Simulation summary

When beta-As2Te3 in R-3m is calculated with r2SCAN+rVV10 (remark: without LO-TO splitting), the highest optical phonon frequency at Γ is 206 1/cm. When it is measured, the highest zone-centre phonon is 198.3 cm⁻¹ (powder, 295 K, Raman scattering).